Formula & Space group & System & experiment & Theory & Remark & Result \\
\hline
zirconium diselenide & #194 & - & - & GFN1-xTB (tight binding) & doubtful: it relaxed to a cell whose proportions differ from the given one's by over 8% & density of states within about 0.2 eV of the Fermi level 1.298 states/eV per atom \\
AlLa3Zn2 & #123 & - & - & PBEsol & - & density of states within about 0.2 eV of the Fermi level 0.996 states/eV per atom; shear modulus (Hill average) 26.12 GPa; Young's modulus (Hill average) 67.15 GPa; elastic constant C11 70.95 GPa; elastic constant C12 40.06 GPa; elastic constant C13 44.23 GPa \\
HfZrZnIn & I4/mmm & at 15 GPa & - & HSE06 & - & density of states within about 0.2 eV of the Fermi level 0.560 states/eV per atom \\
Al4PtRu3 & #47 & - & - & HSE06 & - & density of states within about 0.2 eV of the Fermi level 0.244 states/eV per atom \\
Cu5Pd & #189 & same cell size and shape as PdZn5 & - & r2SCAN & - & density of states within about 0.2 eV of the Fermi level 0.356 states/eV per atom; Drude plasma energy (mean over directions) 7.045 eV; Drude plasma energy (in the basal plane) 7.171 eV; Drude plasma energy (along c) 6.788 eV; resistivity times mean free path, ρλ (mean over directions) 8.769 10⁻¹⁶ Ω m²; resistivity times mean free path, ρλ (in the basal plane) 8.441 10⁻¹⁶ Ω m² \\
CuNiZr4 & #65 & - & - & HSE06 & - & density of states within about 0.2 eV of the Fermi level 0.470 states/eV per atom \\
Ni2Pt7 & #162 & under biaxial strain of +2.4% in the (11-20) plane & - & optB86b-vdW & - & density of states within about 0.2 eV of the Fermi level 1.655 states/eV per atom; spin polarisation near the Fermi level -42.54 %; largest spin moment on one atom 0.886 μB \\
Ag5CaIn & #119 & - & - & r2SCAN & - & density of states within about 0.2 eV of the Fermi level 0.362 states/eV per atom \\
P2ScY2Zr & #71 & under biaxial strain of +0.8% in the (001) plane & - & HSE06 & - & density of states within about 0.2 eV of the Fermi level 0.827 states/eV per atom; energy relative to the unstrained cell 1.344 meV/atom; mean in-plane stress, positive in tension 1.276 GPa \\
AuCaLaPd & #216 & - & - & PBEsol & - & density of states within about 0.2 eV of the Fermi level 0.606 states/eV per atom; mean Fermi velocity 5.739 10⁵ m/s; shear modulus (Hill average) 23.75 GPa; Young's modulus (Hill average) 64.15 GPa; elastic constant C11 103.1 GPa; elastic constant C12 55.68 GPa \\
NbRhZr2 & #123 & same cell size and shape as Zr2NbAu & - & r2SCAN & - & density of states within about 0.2 eV of the Fermi level 1.098 states/eV per atom; mean Fermi velocity 3.556 10⁵ m/s; Drude plasma energy (mean over directions) 4.853 eV; Drude plasma energy (in the basal plane) 5.118 eV; Drude plasma energy (along c) 4.274 eV; resistivity times mean free path, ρλ (mean over directions) 9.120 10⁻¹⁶ Ω m² \\
antiperovskite tetracobalt nitride & - & under uniaxial strain of +1% in the [111] direction & Co4N (Pm-3m): ordered moment 1.48 μB (film, for Co, 300 K, XMCD) & PBEsol & - & density of states within about 0.2 eV of the Fermi level 1.324 states/eV per atom; spin polarisation near the Fermi level -79.03 %; largest spin moment on one atom 1.929 μB; energy relative to the unstrained cell 0.740 meV/atom; uniaxial stress, positive in tension 2.370 GPa \\
CNb2Sb & #166 & - & - & r2SCAN & - & density of states within about 0.2 eV of the Fermi level 0.668 states/eV per atom; mean Fermi velocity 4.333 10⁵ m/s; Drude plasma energy (mean over directions) 4.879 eV; Drude plasma energy (in the basal plane) 5.234 eV; Drude plasma energy (along c) 4.076 eV; resistivity times mean free path, ρλ (mean over directions) 10.29 10⁻¹⁶ Ω m² \\
alpha-yttrium dicarbide & - & under uniaxial strain of -2% in the [110] direction & - & HSE06 & - & density of states within about 0.2 eV of the Fermi level 0.222 states/eV per atom; mean Fermi velocity 10.50 10⁵ m/s; energy relative to the unstrained cell 3.820 meV/atom; uniaxial stress, positive in tension -4.466 GPa \\
Sc2ZrN3 & Immm & -1% uniaxial strain along [010] & - & PBEsol & - & density of states within about 0.2 eV of the Fermi level 0.184 states/eV per atom; energy relative to the unstrained cell 1.687 meV/atom; uniaxial stress, positive in tension -4.877 GPa \\
silver selenide & #164 & - & - & HSE03 & - & density of states within about 0.2 eV of the Fermi level 0.078 states/eV per atom \\